{"formula": "tetragonal Ti3Pd5", "sg": "P4/mmm", "case": "(001) in-plane biaxial strain of -1.5%", "xc": "r2SCAN", "remark": "without LO-TO splitting", "highest-frequency Γ mode without LO–TO splitting [cm-1]": 263}
{"formula": "tetragonal Pb2CrO4", "sg": "I4/mmm", "xc": "SevenNet-l3i5 (machine-learned potential)", "remark": "without LO-TO splitting", "highest-frequency Γ mode without LO–TO splitting [cm-1]": 418}
{"formula": "tetragonal TiZrMo2Si2", "sg": "I4mm", "case": "using the TiZrTa2Si2 cell parameters", "xc": "r2SCAN", "remark": "without LO-TO splitting", "highest-frequency Γ mode without LO–TO splitting [cm-1]": 349}
{"formula": "Nb3Te2", "sg": "I4/mmm", "case": "+1% biaxial strain in the (001) plane", "xc": "HSE06+D3(BJ)", "remark": "without LO-TO splitting", "highest-frequency Γ mode without LO–TO splitting [cm-1]": 291}
{"formula": "rhombohedral tantalum diselenide (TaSe2)", "sg": "R-3m", "case": "applied [1-100]–[11-20] shear of +2.25%", "xc": "r2SCAN+D3(BJ)", "remark": "without LO-TO splitting", "highest-frequency Γ mode without LO–TO splitting [cm-1]": 269}
{"formula": "ScPd2Mg2", "sg": "P-3m1", "xc": "PBEsol", "remark": "without LO-TO splitting", "highest-frequency Γ mode without LO–TO splitting [cm-1]": 280}
{"formula": "orthorhombic CN", "sg": "Pnnm", "case": "+1% uniaxial deformation along [010]", "measured": "unstrained CN (Pbca): highest zone-centre phonon 2340 cm⁻¹ (20 K, Raman spectroscopy)", "xc": "optB88-vdW", "remark": "without LO-TO splitting", "highest-frequency Γ mode without LO–TO splitting [cm-1]": 1299}
{"formula": "orthorhombic Mg2Rh3In", "sg": "Cmmm", "xc": "PBEsol", "remark": "without LO-TO splitting", "highest-frequency Γ mode without LO–TO splitting [cm-1]": 311}
{"formula": "Rb2CdF4", "sg": "I4/mmm", "xc": "LDA", "remark": "without LO-TO splitting", "highest-frequency Γ mode without LO–TO splitting [cm-1]": 486}
{"formula": "La2Zn3Ge", "sg": "Pmm2", "xc": "PBEsol", "remark": "without LO-TO splitting", "highest-frequency Γ mode without LO–TO splitting [cm-1]": 209}
{"formula": "tetragonal Zr2AuCu", "sg": "P4/mmm", "xc": "PET-OMat-S (machine-learned potential)", "remark": "doubtful: it relaxed to a cell whose proportions differ from the given one's by over 8%; without LO-TO splitting", "highest-frequency Γ mode without LO–TO splitting [cm-1]": 178}
{"formula": "α-germanium telluride", "case": "-0.5% uniaxial deformation along [1-100]", "measured": "unstrained GeTe (rhombohedral, R3m): highest zone-centre phonon 122 cm⁻¹ (A1 mode, Raman)", "xc": "r2SCAN", "remark": "without LO-TO splitting", "highest-frequency Γ mode without LO–TO splitting [cm-1]": 159}
{"formula": "monoclinic magnesium metavanadate (MgV2O6)", "sg": "C2/m", "measured": "highest zone-centre phonon 925 cm⁻¹ (powder, Raman)", "xc": "HSE06", "remark": "without LO-TO splitting", "highest-frequency Γ mode without LO–TO splitting [cm-1]": 1057}
{"formula": "trigonal Ca2H2O2ClBr", "sg": "P3m1", "xc": "SevenNet-0 (machine-learned potential)", "remark": "without LO-TO splitting", "highest-frequency Γ mode without LO–TO splitting [cm-1]": 3665}
{"formula": "rhombohedral SrIrCuZn", "sg": "R3m", "xc": "MACE-MPA-0 (machine-learned potential)", "remark": "without LO-TO splitting", "highest-frequency Γ mode without LO–TO splitting [cm-1]": 208}
{"formula": "orthorhombic K4SiGeP4", "sg": "I222", "xc": "r2SCAN", "remark": "without LO-TO splitting", "highest-frequency Γ mode without LO–TO splitting [cm-1]": 447}
{"formula": "β-divanadium nitride", "sg": "P-31m", "xc": "PET-OMat-S (machine-learned potential)", "remark": "without LO-TO splitting", "highest-frequency Γ mode without LO–TO splitting [cm-1]": 680}
{"formula": "tetragonal Y3Ru2Ni", "sg": "P4/mmm", "case": "(110) in-plane biaxial strain of -1%", "xc": "HSE06", "remark": "without LO-TO splitting", "highest-frequency Γ mode without LO–TO splitting [cm-1]": 228}
{"formula": "monoclinic HfZrTi2Ni4Ge4", "sg": "Pm", "case": "applied [010]–[001] shear of +1.12%", "xc": "PET-MAD-S 1.6 (machine-learned potential)", "remark": "without LO-TO splitting", "highest-frequency Γ mode without LO–TO splitting [cm-1]": 293}
{"formula": "tetragonal CdSb2", "sg": "P43212", "xc": "PET-OMAD-S+D3(BJ) (machine-learned potential)", "remark": "without LO-TO splitting", "highest-frequency Γ mode without LO–TO splitting [cm-1]": 191}
{"formula": "trigonal InBNP", "sg": "P3m1", "xc": "PET-OMAD-S (machine-learned potential)", "remark": "without LO-TO splitting", "highest-frequency Γ mode without LO–TO splitting [cm-1]": 898}
{"formula": "half-Heusler ZrPtSn", "xc": "r2SCAN", "remark": "without LO-TO splitting", "highest-frequency Γ mode without LO–TO splitting [cm-1]": 191}
{"formula": "LaCuS2", "sg": "P3m1", "case": "at 2 GPa", "xc": "PBEsol", "remark": "without LO-TO splitting", "highest-frequency Γ mode without LO–TO splitting [cm-1]": 340}
{"formula": "cubic NaLaAuP", "sg": "F-43m", "xc": "PBEsol", "remark": "without LO-TO splitting", "highest-frequency Γ mode without LO–TO splitting [cm-1]": 183}
{"formula": "hexagonal Ti6BP2", "sg": "P-62m", "xc": "HSE06", "remark": "without LO-TO splitting", "highest-frequency Γ mode without LO–TO splitting [cm-1]": 625}
{"formula": "rhombohedral Ba2LaRuO6", "sg": "R-3", "case": "(0001) in-plane biaxial strain of -1.5%", "xc": "HSE06", "remark": "not the ground state; without LO-TO splitting", "highest-frequency Γ mode without LO–TO splitting [cm-1]": 776}
{"formula": "In2Ga2AlN5", "sg": "R3m", "xc": "r2SCAN", "remark": "without LO-TO splitting", "highest-frequency Γ mode without LO–TO splitting [cm-1]": 771}
{"formula": "trigonal ScAu2AgGa2", "sg": "P-3m1", "xc": "MACE-MPA-0 (machine-learned potential)", "remark": "without LO-TO splitting", "highest-frequency Γ mode without LO–TO splitting [cm-1]": 187}
{"formula": "cubic ScNi", "sg": "Pm-3m", "xc": "PET-OMAD-S (machine-learned potential)", "remark": "without LO-TO splitting", "highest-frequency Γ mode without LO–TO splitting [cm-1]": 201}
{"formula": "tetragonal Mg2Hg3O5", "sg": "I4/mmm", "xc": "MACE-MPA-0 (machine-learned potential)", "remark": "without LO-TO splitting", "highest-frequency Γ mode without LO–TO splitting [cm-1]": 466}
{"formula": "rhombohedral KInO2", "sg": "R-3m", "xc": "r2SCAN", "remark": "without LO-TO splitting", "highest-frequency Γ mode without LO–TO splitting [cm-1]": 488}
{"formula": "Ti3CuN2", "sg": "P63/mmc", "xc": "PBEsol", "remark": "without LO-TO splitting", "highest-frequency Γ mode without LO–TO splitting [cm-1]": 591}